copper indium telluride (CuInTe2) (space group I-42d) | DFT-PBEsol | volume 29.6 Å³/atom; vs experimental value: volume = 29.33 Å³/atom (diffraction)
ordered Mg0.25Cd0.75Se (space group P-4m2) | MACE-MPA-0 (machine-learned potential) | volume 29.5 Å³/atom
1T-Nb2CS2, at 1.5 gigapascals | r²SCAN+D3(BJ) | volume 15.6 Å³/atom; vs experimental value: Nb2CS2 (P-3m1) at ambient pressure: volume = 15.82 Å³/atom (diffraction)
Co2Fe3Mn2 (space group Cm) | PET-OMat-S (machine-learned potential) | volume 11.3 Å³/atom